KVO(PO4) (Pna21): theory against experiment

### Volume
| source | value | notes |
|---|---|---|
| r2SCAN+U | 13.34 Å³/atom | calculated |
| lab | 13.35 Å³/atom | diffraction |